As measured, BaSO4 (Pnma) has a volume of 14.45 Å³/atom (diffraction). r²SCAN+D3(BJ) gives baryte (BaSO4) a volume per atom of 14.3 A^3/atom.
r2SCAN meta-GGA predicts that UIrSi3 in I4mm has a volume per atom of 17.1 A^3/atom.
PET-OMAD-S (machine-learned potential) gives hexagonal HfTiN2 in P63/mmc a volume per atom of 10.4 A^3/atom.
DFT (PBEsol) gives orthorhombic Pd7BiAs2 in Fmmm a volume per atom of 16.6 A^3/atom.